Calculated properties

crystal & symmetry & theory & remark & result & measured \\
\hline
(001) LiBiO2 surface & #129 & band alignment in G0W0 (on r²SCAN's bands) & the crystal distorts in a learned potential & ionization energy (G0W0) 5.02 eV; E_vac − E_CBM (G_0W_0) 3.38 eV & - \\
BaSe3 & P-421m & r2SCAN & - & cell volume per atom 29.0 A^3/atom & volume = 28.15 Å³/atom (diffraction) \\